{"formula": "orthorhombic Hf₄CN₂", "sg": "Cmme, No. 67", "case": "-1.6% biaxial strain in the (001) plane", "xc": "PBEsol", "unit cell dimension a [Å]": 6.287, "unit-cell parameter b [Å]": 8.948, "unit cell dimension c [Å]": 6.472, "D_calc [g/cm^3]": 13.76, "mean NN distance [Å]": 2.198, "shortest C–neighbor distance in the first coordination shell [Å]": 2.237}
{"formula": "hcp cobalt metal", "observed": "band gap = 0 eV (a metal, no gap)", "xc": "revTPSS", "theoretical E_gap [eV]": 0.00}
{"formula": "hexagonal Li₂CSe₃", "sg": "P6₃/mcm, No. 193", "xc": "PBE", "DOS near EF (about ±0.4 eV) [states/eV per atom]": 0.178}
{"formula": "orthorhombic GaAl₂P₂As", "sg": "Imm2, No. 44", "case": "+3% shear strain between [001] and [100]", "xc": "PBE", "remark": "without LO-TO splitting", "highest-frequency Γ mode without LO–TO splitting [cm-1]": 430}